With r2SCAN, we obtain for GaAlPAs in Pmm2 a calculated smallest direct gap of 1.791 eV.
With PBEsol, we obtain for Hf2CoSi2 in C2/m ((001) in-plane biaxial strain of -1.5%) a density of states within about 0.2 eV of the Fermi level of 0.588 states/eV per atom, an energy relative to the unstrained cell of 7.838 meV/atom and a mean in-plane stress, positive in tension of -5.610 GPa.
With HSE12, we obtain for Ba2LuRuO6 in Fm-3m (Fm-3m starting geometry) a largest spin moment on one atom of 2.194 μB. Measurements on it find an ordered moment of 2.43 μB (for Ru, with the magnetic form factor of Zr⁺, at 5 K, by neutron diffraction, on a powder).
With GAM, we obtain for Ru8Co in I4/mmm (cell parameters taken from Fe8Co) a calculated band gap of 0.00 eV.
With r2SCAN, we obtain for C3H6CrN2O6 in P21/m (-1.5% biaxial strain in the (001) plane) (remark: doubtful) a hole mass (harmonic mean over directions) of 4.791 m_e.
Calculations on CdMg5S5Se in P3m1 with r2SCAN yield a bulk modulus of 59 GPa.
Calculations on HfTi3O8 in C2/m with PBEsol yield a hole mass (harmonic mean over directions) of 2.600 m_e.
Calculations on Be2HgZnS4 in Cm with HSE06 yield a volume of 18.3 Å³ per atom.
With PET-OMAD-S+D3(BJ) (machine-learned potential), we obtain for zircon scandium orthovanadate ((001) in-plane biaxial strain of +1%) a volume of 11.6 Å³ per atom. As measured, unstrained ScVO4 (I41/amd) has a volume of 11.72 Å³/atom (diffraction).
With PBEsol, we obtain for Fe6Si in R-3m (at 5 GPa) a change in volume of -2.077 %.
With r2SCAN, we obtain for Zn3CdHgSeTe4 in Pm (under uniaxial strain of +1.5% in the [010] direction) a volume of 30.1 Å³ per atom.
Calculations on C3H20N4Se10 in Fmm2 with HSE06+D3 yield a volume of 16.0 Å³ per atom.
With rev-vdW-DF2, we obtain for LuGaCl6 in C2 a mean electron mass of 0.91 electron masses.
With WC, we obtain for Mg4SeSTe2 in Aem2 a hole mass (harmonic mean over directions) of 0.711 m_e.
Calculations on NaCuSe in P63/mmc with PBEsol yield a calculated band gap of 0.00 eV.
Calculations on tin dibromide (SnBr2) in Pnma (under uniaxial strain of +1.5% in the [001] direction) with r²SCAN+rVV10 yield a longest distance from Sn to its first shell of neighbours of 3.716 Å and a mean transverse strain of -0.529 %.
With r2SCAN, we obtain for alpha-trizinc diphosphide in P4_2/nmc (at 15 GPa) a change in volume of -13.55 %.
Calculations on CaPb2Te3 in I4/mmm with HSE06 yield a calculated band gap of 1.59 eV.
With PBEsol, we obtain for In4N2AsSb in Pmm2 a density of states within about 0.2 eV of the Fermi level of 0.242 states/eV per atom.
With r2SCAN, we obtain for neptunium monoselenide (NpSe) in Fm-3m (remark: doubtful; without LO-TO splitting) a top optical phonon of 178 cm⁻¹.
Calculations on Cd2Zn3Se5 in I-4m2 with HSE06 yield a calculated smallest direct gap of 1.846 eV and a hole mass (harmonic mean over directions) of 0.299 m_e.
With PBEsol, we obtain for Cs2MgI4 in P2_1/m (remark: without LO-TO splitting) a top optical phonon of 278 cm⁻¹.
With PBEsol+SOC, we obtain for rhombohedral NiLa2MnO6 in R-3 a net moment of 0.50 μB per atom. Experimentally, NiLa2MnO6 (double perovskite, P21/c) has a saturation moment per atom of 0.496 μB (ceramic, low temperature).
Calculations on Ag5Al3 in C2/m with HISS yield a volume of 16.7 Å³ per atom.
Calculations on Cs2PbF2Br4 in I4/mmm with r2SCAN yield a volume of 34.2 Å³ per atom.
With PBEsol, we obtain for V8Ta in I4/mmm ((001) plane strained biaxially by +1.5%, remaining dimensions unchanged) a density of states within about 0.2 eV of the Fermi level of 1.677 states/eV per atom, an energy relative to the unstrained cell of 7.769 meV/atom and a mean in-plane stress, positive in tension of 6.100 GPa.
With PBEsol, we obtain for americium trichloride (AmCl3) in P6_3/m a lattice constant a of 7.334 Å, a lattice constant c of 4.121 Å, a density of 6.046 g/cm³ and a mean distance to the nearest neighbour of 2.827 Å. In the lab, it shows a = 7.39, c = 4.234 Å (powder, Debye-Scherrer X-ray diffraction) and a density of 5.87 g/cm³ (hexagonal, 298 K).
With HSE06, we obtain for silver antimony disulfide (AgSbS2) in Pnma a calculated smallest direct gap of 1.976 eV and a hole mass (harmonic mean over directions) of 1.383 m_e. Experimentally, AgSbS2 (miargyrite, monoclinic, Cc) has a band gap of 1.72 eV (powder, diffuse reflectance spectroscopy).
With r²SCAN+rVV10, we obtain for LaSO in Cmce an onset of strong absorption (10 per μm) of 3.704 eV, a reflectance at 589 nm of 18.22 %, a refractive index at 589 nm of 2.490, an extinction coefficient at 589 nm of 0.000, a refractive index at 193 nm of 2.285 and an extinction coefficient at 193 nm of 1.242.
Calculations on Sn3Si6C in Imm2 with PET-OMAD-S (machine-learned potential) yield a volume of 21.5 Å³ per atom.
Calculations on AlInGa2PSb3 in P1 (P1-type order, 83% pairs of dissimilar atoms) with r2SCAN yield a volume of 28.2 Å³ per atom.
With r2SCAN, we obtain for cadmium monosulfide (CdS) in P6_3mc (input structure in space group P63mc) (remark: doubtful: it includes the strain energy of another functional's geometry) an energy relative to the P3m1 structure of -1.02 meV/atom.